Calculated properties

r2SCAN+rVV10 predicts that Sr2CaUS6 [P21/c] has a nearest neighbours (U–S) of 2.54 Å, a nearest neighbours (Ca–S) of 2.75 Å and a nearest neighbours (Sr–S) of 2.96 Å.
Measurements on LiEuAsS3 (P21/c) find a band gap of 2.0 eV. hybrid DFT (HSE06) predicts that monoclinic LiEuAsS3 [P21/c, No. 14] has a computed band gap of 1.22 eV.
DFT (r2SCAN) predicts that Sr4Mg3 [I4/mmm] has an absorption of a small sphere in water (400 to 700 nm) of 45 μm²/μm³ and an absorption of a small sphere in water (700 to 1350 nm) of 5.8 μm²/μm³.
DFT (r2SCAN) predicts that monoclinic (VO)2(SeO3)3 [P21/c, No. 14] has an electrons per atom (filled shells, V 3d) of 2.9, a band centre from the valence band top (filled shells, V 3d) of -3.49 eV, an electrons per atom (filled shells, Se 4p) of 2.0, a band centre from the valence band top (filled shells, Se 4p) of -4.73 eV, an electrons per atom (filled shells, O 2p) of 4.8 and a band centre from the valence band top (filled shells, O 2p) of -2.68 eV.
DFT (r2SCAN) gives monoclinic La3Au2Zn4 [C2/m, No. 12] a resistivity times mean free path along worst axis of 16.6 ×10⁻¹⁶ Ω m².
In the lab, TbTaO4 (C2/c) shows a band gap of 4.0 eV (optical transmittance). hybrid DFT (HSE06) gives M-TbTaO4 (remark: 4f levels left out) a computed band gap of 5.74 eV.
DFT (r2SCAN) gives tetragonal CrSi2 [I4/mmm, No. 139] a sunlight absorbed by an opaque piece of 55 %, a daylight through a 10 nm film of 27 %, a width of hyperbolic range of 0.00 eV and a mean interband ε2 from 800 to 2500 nm of 7.8.
hybrid DFT (HSE06) predicts that cubic perovskite CsYbF3 [Pm-3m, No. 221] has a computed band gap of 1.84 eV.
DFT (r2SCAN) gives orthorhombic Mg2CuAu3 [Cmmm, No. 65] a colour CIELAB (L*) of 91, a colour CIELAB (a*) of -2, a colour CIELAB (b*) of 4 and a colour CIELAB (C*) of 4.
r2SCAN+rVV10 gives rhombohedral K2AgEuCl6 [R-3m, No. 166] a net magnetic moment of 0.60 μB/atom.
DFT (r2SCAN) predicts that hexagonal BaRh2In9 [P6/mmm, No. 191] has an absorption of a small sphere in water (400 to 700 nm) of 14 μm²/μm³ and an absorption of a small sphere in water (700 to 1350 nm) of 2.6 μm²/μm³.
DFT (r2SCAN) gives tetragonal Zr3Zn2In [P4/mmm, No. 123] a permittivity at 633 nm (ε1) of 0.73 and a permittivity at 633 nm (ε2) of 18.
DFT (r2SCAN) predicts that ZrPd6Zn [P4/mmm] has a mean Bader charge (Zr) of 1.82 e, a mean Bader charge (Pd) of -0.39 e and a mean Bader charge (Zn) of 0.52 e.
DFT (r2SCAN) gives tetragonal CrNiIr6 [P4/mmm, No. 123] a states at Fermi level with spin-orbit coupling of 0.83 per eV per atom and a cohesive energy with spin-orbit coupling of 5.90 eV/atom.
DFT (r2SCAN) gives monoclinic La8CoIr2 [C2/m, No. 12] an elastic constant (C11) of 60.2 GPa, an elastic constant (C12) of 36.6 GPa, an elastic constant (C13) of 27.2 GPa, an elastic constant (C22) of 70.5 GPa, an elastic constant (C23) of 27.5 GPa and an elastic constant (C33) of 54.4 GPa.
r2SCAN+rVV10 gives orthorhombic C3H10N2O2 [Pna21, No. 33] a mean Bader charge (C) of 0.95 e, a mean Bader charge (H) of 0.23 e, a mean Bader charge (O) of -1.31 e and a mean Bader charge (N) of -1.26 e.